Computed values

Formula & Symmetry & Case & Functional & Remark & Result & lab value \\
\hline
Al$_{2}$PAs & Pmn2$_{1}$, orthorhombic & - & DFT (LDA) & - & theoretical VBM–CBM gap 1.3 eV & - \\
tantalum(V) nitride (Ta$_{3}$N$_{5}$) & Cmcm, orthorhombic & (001) surface plane, 5.1 Å thick & HSE06@PBE & - & ionization potential (IP) 5.8 eV & Ta3N5 (orthorhombic, Cmcm): ionisation energy 6.2 eV (nanostructure, UPS) \\
bcc potassium & - & (110) surface plane, 14.8 Å thick & vdW-DF2 & doubtful: the k-mesh, or the interpolation on it, may be too coarse & E$_{vac}$ − E$_{F}$ 1.3 eV & work function 2.39 eV (single crystal, (110) face) \\
Li2CoAlO4 & C2/m & - & DFT (PBE) & - & theoretical VBM–CBM gap 1.3 eV & - \\
InAg$_{3}$ & Cmmm, orthorhombic & $\mathrm{Zn_{Ag}}$ (site 2 of 2), (110)-oriented, in-plane biaxial strain of +0.5%, 1 of 24 sites doped & PET-OMat-S (machine-learned potential) & - & substitution energy E$_{sub}$ 0.1 eV & - \\
MoSnS$_{4}$ & Cm, monoclinic & sheet, 2 monolayers & DFT (LDA) & - & cleaving energy 0.5 J/m² & - \\
strontium hydride (SrH$_{2}$) & - & (001) film, roughly 14 Å in thickness, outermost H sites occupied by Cl & DFT (PBEsol) & - & EA 2.5 eV & - \\
In$_{4}$PN$_{3}$ & P-43m, cubic & $\mathrm{Ge_{P}}$, site fraction 1/4 & SCAN & doubtful: it includes the strain energy of another functional's geometry & substitution energy E$_{sub}$ 2.4 eV & - \\
Mo$_{2}$SSe$_{3}$ & P3m1, trigonal & $\mathrm{P_{S}}$ (site 2 of 2), site fraction 1/6 & PBE+D3(BJ) & - & theoretical HOMO-LUMO gap 0.000 eV & - \\
WSeTe & - & sheet & DFT (r2SCAN) & - & EA 3.6 eV & - \\
RbSbO$_{3}$ & Pm-3m, cubic & - & DFT (r2SCAN) & - & highest zone-center phonon frequency of the computed cell 768.3 cm⁻¹ & - \\
In2PAs & Cm & - & GFN1-xTB (tight binding) & - & volume per atom 27 Å3/atom & - \\
SiGe7 & Cm & neutral Si vacancy, 32-atom cell, Si-rich & DFT (PBEsol) & doubtful: it includes the strain energy of another functional's geometry & defect formation enthalpy ΔH$_{f}$ 2.2 eV & - \\
AuIn2Sb2 & P2/c & - & PBE+D3(BJ) & - & density of states N(E) averaged over approximately E$_{F}$ ± 0.2 eV 0.363 states/eV per atom & - \\
AlAgKF$_{5}$ & Pmmm, orthorhombic & - & DFT (r2SCAN) & - & formation enthalpy -3.0 eV per atom & - \\
CdSnP2 & P3m1 & (11-20) surface, 8.3 Å film & WC & - & EA 4.4 eV & CdSnP2 (chalcopyrite, I-42d): electron affinity 4.41 eV \\
Pb3Sn2SSe4 & R3m & (11-20) surface, 4.2 Å film & hybrid DFT (HSE06) & - & ionization potential (IP) 5.0 eV & - \\
MgHgSe2 & R3m & As substituting for Se (next to 1 Hg and 3 Mg), 12.5% As & BLYP & - & theoretical widest band gap in the vicinity of the Fermi level 0.295 eV; theoretical HOMO-LUMO gap 0.000 eV & - \\
NiPdCo & P3m1, trigonal & $\mathrm{Ag_{Ni}}$, dopant: Ag, 25% & DFT (PBEsol) & - & density of states N(E) averaged over approximately E$_{F}$ ± 0.4 eV 1.187 states/eV per atom; spin polarization near the Fermi level -67.42 %; net magnetic moment of the simulation cell (spin only) 10.11 μB; maximum atom-resolved spin moment 1.831 μB & - \\
Ag$_{3}$Au & P6$_{3}$/mmc, hexagonal & - & revTPSS & doubtful & density of states N(E) averaged over approximately E$_{F}$ ± 0.4 eV 0.234 states/eV per atom & - \\
chalcopyrite magnesium silicon arsenide & - & neutral $\mathrm{Mg_{Si}}$, relative to the pure elements, supercell of 32 atoms & SCAN & doubtful: it includes the strain energy of another functional's geometry & defect formation enthalpy ΔH$_{f}$ 1.3 eV & - \\
RhLi$_{4}$H$_{4}$ & I4/m, tetragonal & - & DFT (PBE) & - & formation enthalpy -0.4 eV per atom & - \\
half-Heusler NiLuSb & F-43m, cubic & - & DFT (PBEsol) & - & volume per atom 20 Å3/atom & volume 20.04 Å³/atom (diffraction) \\
Pb$_{2}$Si$_{3}$C$_{5}$ & C2, monoclinic & (100) surface plane, 15.0 Å thick & DFT (PBE) & - & nearest-neighbor distance averaged over all atoms 1.932 Å; extent of the slab's atomic coordinates along the surface normal 15.70 Å; shortest interatomic distance 1.565 Å & - \\